{"compound": "Ti5ZrN6", "space_group": "C2/m", "system": "-1.2% uniaxial strain along [100]", "method": "PBE", "lattice constant a [Å]": 15.65, "b [Å]": 3.064, "unit-cell edge length c [Å]": 5.293, "volumetric mass density [g/cm³]": 5.745, "average nearest-neighbor distance ⟨dNN⟩ [Å]": 2.123, "minimum distance from N to its nearest neighbors [Å]": 2.101}
{"compound": "CoNiO2", "space_group": "R-3m", "system": "on the lattice of PtCoO2", "method": "PBE", "mean Fermi velocity ⟨vF⟩ [10⁵ m/s]": 1.686, "maximum site-projected spin moment [μ_B]": 0.502}
{"compound": "NiCoK2F6", "space_group": "P4/mmm", "system": "+0.5% biaxial strain in the (001) plane", "method": "PBEsol", "remark": "doubtful: the run may have ended in a false, metastable or unconverged electronic or spin state", "εzz (z normal to the (001) plane) [%]": -0.119}
{"compound": "TiMoCo4", "space_group": "F-43m", "method": "WC", "density of states N(E) averaged over approximately EF ± 0.2 eV [states/eV per atom]": 1.716}
{"compound": "Co7SrO9", "space_group": "P4/mmm", "method": "PBE+U", "E_f [eV per atom]": -1.20}
{"compound": "L12 PtFe3", "space_group": "Pm-3m", "system": "at 3 GPa", "method": "PBE", "atomic volume [A^3/atom]": 12.8, "lab value": "PtFe3 (Pm-3m) at ambient pressure: volume = 14.49 Å³/atom (diffraction)"}
{"compound": "SnSi9", "space_group": "I-4m2", "system": "-1% uniaxial strain along [001]", "method": "GFN1-xTB (tight binding)", "remark": "without LO-TO splitting", "highest phonon wavenumber at q = 0 (without LO–TO splitting) [cm-1]": 461}
{"compound": "B3 zinc oxide", "system": "+5.4% shear strain between [001] and [110]", "method": "GW (G₀W₀@PBE)", "calculated smallest valence-to-conduction band gap at the same k-point [eV]": 1.722, "lab value": "unstrained ZnO (zinc blende, F-43m): band gap = 3.27 eV"}
{"compound": "MnBaAsCl", "space_group": "Cm", "system": "+2.4% biaxial strain in the (001) plane", "method": "rev-vdW-DF2", "maximum first-shell bond length around arsenic [Å]": 2.661, "εzz (z normal to the (001) plane) [%]": -2.010}
{"compound": "AlInPAs", "space_group": "Pmm2", "system": "at 0.5 GPa", "method": "PBE", "atomic volume [A^3/atom]": 24.6}
{"compound": "CrNi2P2O9", "space_group": "Iba2", "method": "PBE+U", "lattice constant a [Å]": 9.048, "b [Å]": 9.051, "unit-cell edge length c [Å]": 8.765}
{"compound": "C54 titanium disilicide", "system": "at 9 GPa", "method": "r²SCAN", "maximum first-shell bond length around silicon [Å]": 2.735, "volume strain εV [%]": -5.315}